{"compound": "NaH4PO5", "space_group": "P21/m", "method": "SevenNet-0+D3(BJ) (machine-learned potential)", "Debye temperature from elastic constants [K]": 441.1}
{"compound": "WTi3Si4", "space_group": "Pmm2, No. 25", "system": "neutral W vacancy, supercell size: 32 atoms", "method": "DFT-PBE", "electronic density of states near the Fermi level (within about 0.4 eV) [states/eV per atom]": 0.657}
{"compound": "Mn2AlSb", "space_group": "P21, No. 4", "method": "DFT-r2SCAN", "electronic density of states near the Fermi level (within about 0.2 eV) [states/eV per atom]": 0.569, "electron spin polarization in an energy window around EF [%]": -24.00, "maximum atom-resolved spin moment [Bohr magnetons]": 2.963}
{"compound": "InGaAsSb", "space_group": "Pmm2", "system": "Pb substituting for Ga, 1 in 8", "method": "r²SCAN+rVV10", "energy of substitution [eV]": 1.10}
{"compound": "RuNbO4 (100)", "space_group": "Cmmm, No. 65", "system": "9.7 Å slab", "method": "SevenNet-l3i5 (machine-learned potential)", "E_surf [J m-2]": 1.18}
{"compound": "MoW3Se2Te6", "system": "isolated sheet", "method": "DFT-PBEsol", "nearest-neighbor distance averaged over all atoms [angstrom]": 2.668, "thickness between the outermost atoms [angstrom]": 4.160, "a-axis lattice constant [angstrom]": 6.776, "b lattice parameter [angstrom]": 12.19, "mean W–neighbor distance (8 nearest neighbors) [angstrom]": 2.736, "mean Mo–neighbor distance (8 nearest neighbors) [angstrom]": 2.717}
{"compound": "KNi2S2 (101)", "space_group": "I4/mmm, No. 139", "system": "7.3 Å slab", "method": "DFT-PBE", "work function Φ [eV]": 4.18}
{"compound": "AgLi", "space_group": "R-3m, No. 166", "method": "PET-OMat-S (machine-learned potential)", "atomic volume [Å^3/atom]": 16.1, "experiment": "AgLi (Pm-3m): volume 15.90 Å³/atom (diffraction)"}
{"compound": "lithium selenoindate (010)", "space_group": "Pna21, No. 33", "system": "17.1 Å slab", "method": "DFT-PBE", "valence band maximum below the vacuum level [eV]": 6.02}
{"compound": "KAgSiO3 (001)", "space_group": "C2/c, No. 15", "system": "10.0 Å slab", "method": "DFT-r2SCAN", "computed minimum direct energy gap [eV]": 2.671}
{"compound": "Ga7As4Sb3", "space_group": "R3", "system": "S substituting for As (site 2 of 2), 1 in 8", "method": "MACE-MPA-0 (machine-learned potential)", "energy of substitution [eV]": -0.10}
{"compound": "EuF2", "space_group": "Fm-3m", "system": "O substituting for F, 1 in 16", "method": "SevenNet-l3i5 (machine-learned potential)", "energy of substitution [eV]": 0.90}
{"compound": "krutaite (copper diselenide)", "method": "DFT-PBEsol", "electronic density of states near the Fermi level (within about 0.4 eV) [states/eV per atom]": 0.562}
{"compound": "wurtzite aluminium arsenide (11-20)", "space_group": "P63mc, No. 186", "system": "10.0 Å slab", "method": "AM05", "remark": "doubtful: it includes the strain energy of another functional's geometry", "E_surf [J m-2]": 0.71}
{"compound": "Th8CdCu3", "space_group": "P422, No. 89", "method": "DFT-r2SCAN", "density [g/cm^3]": 11.28, "nearest-neighbor distance averaged over all atoms [angstrom]": 3.003, "mean Cu–neighbor distance (10 nearest neighbors) [angstrom]": 3.074, "mean Cd–neighbor distance (10 nearest neighbors) [angstrom]": 3.144}
{"compound": "As2Se3", "space_group": "C2/m", "method": "DFT (LDA)", "computed band gap [eV]": 0.47, "experiment": "As2Se3 (amorphous): optical gap 1.8 eV (300 K, optical absorption)"}
{"compound": "InGa2P3", "space_group": "P3m1", "system": "(11-20) surface, 3.9 Å film", "method": "PBEsol+D3", "remark": "doubtful: it includes the strain energy of another functional's geometry", "E_surf [J m-2]": 0.77}
{"compound": "In6SbAs4P", "space_group": "Cm, No. 8", "method": "DFT-PBEsol", "Debye temperature from elastic constants [K]": 230.9}
{"compound": "Ca2ZnN2", "space_group": "I4/mmm", "system": "(100) surface, 8.9 Å film", "method": "DFT-r2SCAN", "work function Φ [eV]": 3.40}
{"compound": "CuAu-type NiPt", "method": "r²SCAN+rVV10", "atomic volume [Å^3/atom]": 13.0}
{"compound": "HfZr4CN4", "space_group": "Cm, No. 8", "system": "neutral native C interstitial, pure-element reservoirs, 30-atom supercell", "method": "MACE-MPA-0 (machine-learned potential)", "E_f [eV]": 4.02}
{"compound": "H4FeMnO4", "space_group": "P2/m, No. 10", "system": "isolated sheet, 2 layers thick", "method": "rVV10", "remark": "not the ground state", "magnetic moment per atom [Bohr magnetons per atom]": 0.90}
{"compound": "rutile vanadium(IV) oxide (001)", "system": "5.7 Å slab", "method": "DFT-PBE", "work function Φ [eV]": 4.84, "experiment": "VO2 (P21/c): work function 4.81 eV"}
{"compound": "hafnium(IV) carbide", "system": "(001) surface slab, slab thickness of about 9 Å", "method": "RPBE", "electronic density of states near the Fermi level (within about 0.2 eV) [states/eV per atom]": 0.149}
{"compound": "ZrTiGe2Si2", "space_group": "F222, No. 22", "method": "DFT-PBE", "bulk modulus [GPa]": 122}
{"compound": "SrPtAs", "space_group": "P63/mmc, No. 194", "method": "DFT-PBE", "a-axis lattice constant [angstrom]": 4.295, "unit cell dimension c [angstrom]": 9.099, "density [g/cm^3]": 8.169, "nearest-neighbor distance averaged over all atoms [angstrom]": 2.775, "minimum atomic pair distance r_min [angstrom]": 2.480, "experiment": "a = 4.244, c = 8.989 Å (powder X-ray diffraction)"}
{"compound": "SrPd2BiP", "space_group": "I4mm", "method": "MACE-MPA-0 (machine-learned potential)", "remark": "without LO-TO splitting", "highest Γ-point phonon frequency [cm^-1]": 216}
{"compound": "Cd4Hg2SSe5", "space_group": "Cm, No. 8", "system": "neutral native S interstitial, pure-element reservoirs, 36-atom supercell", "method": "PW91", "remark": "doubtful: it includes the strain energy of another functional's geometry", "E_f [eV]": 1.53}
{"compound": "LaBi2", "space_group": "Cmce", "system": "(110) surface, 9.2 Å film", "method": "DFT-PBEsol", "nearest-neighbor distance averaged over all atoms [angstrom]": 3.187, "distance between the top and bottom atomic planes of the slab [angstrom]": 7.004, "minimum atomic pair distance r_min [angstrom]": 3.077}
{"compound": "hexagonal close-packed zirconium (0001)", "system": "10.3 Å slab", "method": "DFT-PBE", "work function Φ [eV]": 4.17, "experiment": "Zr (P63/mmc): work function 4.13 eV (thermionic emission)"}
{"compound": "MoAsF", "space_group": "R3m, No. 160", "method": "PBE+D3(BJ)", "remark": "doubtful", "εs": 16.8}
{"compound": "Zr3NbC4", "space_group": "R-3m", "system": "(11-20) surface, 4.9 Å film", "method": "DFT (LDA)", "electronic density of states near the Fermi level (within about 0.2 eV) [states/eV per atom]": 0.468}